## kaolinite (Al2Si2O9H4)
r2SCAN+rVV10 results
static dielectric constant ε_0: 6
measured: static permittivity 5.1 (powder, immersion method)